DFT results

Formula  Symmetry  System  Functional  Remark  Result  lab value
Hg3Se2Te  P-3m1  on the lattice of Pb3Se2Te  DFT (PBEsol)  -  near-Fermi-level density of states (DOS, window half-width ≈ 0.2 eV) 0.660 states/eV per atom  -
GaAlAs$_{2}$  Cm, #8  -  TPSS  -  electron effective mass m* 0.08 m₀  -
Fe$_{2}$Co$_{2}$Ni  I4mm, #107  -  EAM (force field)  -  lowest optical-branch frequency at the BZ center (negative for an imaginary mode) 165.0 1/cm  -
FeCo$_{3}$  P4/mmm, #123  -  MACE-MPA-0 (machine-learned potential)  doubtful: it relaxed to a cell whose proportions differ from the given one's by over 8%  formation energy 0.03 eV per atom  -
Cs$_{3}$NbO$_{8}$  I$\bar{4}$2m, #121  -  DFT (PBE)  -  modulus of rigidity (Hill average) 9.89 GPa; Young's modulus E in the Hill approximation 26.13 GPa; stiffness matrix element C11 53.43 GPa; stiffness matrix element C12 17.07 GPa; stiffness matrix element C13 14.14 GPa  -
Cd$_{2}$SeTe  R$\bar{3}$m, #166  [1$\bar{1}$00]–[0001] shear strain: +4.5%  PET-MAD-S 1.6 (machine-learned potential)  -  E(ε) − E(0) 4.905 meV atom⁻¹; shear stress component 1.371 GPa  -
GeSiO4  Cmmm  +3.38% shear strain between [001] and [100]  DFT (PBEsol)  -  lowest optical-branch frequency at the BZ center (negative for an imaginary mode) 177.9 1/cm  -
GeZrO4  Cmmm  -  DFT (LDA)  -  theoretical minimum direct band gap 1.287 eV  -
Li$_{6}$CoSn$_{2}$  P$\bar{6}$2m, #189  -  PET-OMat-S (machine-learned potential)  -  lowest optical-branch frequency at the BZ center (negative for an imaginary mode) -28.68 1/cm  -
Ti$_{4}$Pt$_{3}$NiGe$_{4}$  R3m, #160  -  DFT (PBEsol)  -  electron effective mass m* 2.13 m₀  -
spinel Co$_{3}$S$_{4}$  -  -  DFT (r2SCAN)  -  volume 14.1 Å³ per atom  volume = 14.84 Å³/atom (diffraction)
Zn$_{2}$SeTe  P3m1, #156  -3.6% axial strain along [0001] at fixed cross-section  GLLB-SC  -  electron effective mass m* 0.14 m₀  -
ScGa3Al4N8  Cm  -  DFT (r2SCAN)  -  electron effective mass m* 0.28 m₀  -
Mg$_{3}$ZnO$_{4}$  C2/m, #12  -  PBEsol+D3(BJ)  doubtful: it includes the strain energy of another functional's geometry  formation energy -2.52 eV per atom  -
Mg$_{2}$PCl  R3m, #160  -  PBE+D3  -  bulk modulus K 33 GPa  -
Rb$_{4}$TiPtF$_{12}$  P$\bar{3}$m1, #164  -  hybrid DFT (HSE06)  -  theoretical minimum direct band gap 4.990 eV  -
tetragonal SrTiO$_{3}$  I4/mcm, #140  under biaxial strain of -3% in the (001) plane, other dimensions fixed  PBE0  -  theoretical minimum direct band gap 4.366 eV  unstrained SrTiO3 (perovskite, I4/mcm): band gap = 3.26 eV (single crystal, 3 K, optical absorption)
AgCuSn$_{2}$  Pnnm, #58  -  MACE-MPA-0 (machine-learned potential)  -  volume 21.8 Å³ per atom  -
CoNbAl$_{6}$  C2/m, #12  -  DFT (PBEsol)  doubtful: it includes the strain energy of another functional's geometry  formation energy -0.26 eV per atom  -
Si$_{2}$GeSn  P3m1, #156  at 1 GPa  DFT (r2SCAN)  without LO-TO splitting  highest-frequency Γ mode without LO–TO splitting 464 1/cm  -
AuHgPb$_{8}$  C222, #21  -  r2SCAN+rVV10  -  volume 29.2 Å³ per atom  -
PtNi$_{3}$Ge$_{2}$Si$_{2}$  Pm, #6  (001) in-plane biaxial strain of -1.5%  DFT (PBEsol)  -  near-Fermi-level density of states (DOS, window half-width ≈ 0.2 eV) 0.357 states/eV per atom  -
LaTeCl  P4/nmm, #129  -3.6% axial strain along [110] at fixed cross-section  DFT (r2SCAN)  without LO-TO splitting  highest-frequency Γ mode without LO–TO splitting 271 1/cm  -
IrPdGe  P4/nmm, #129  -  WC  -  volume 15.4 Å³ per atom  -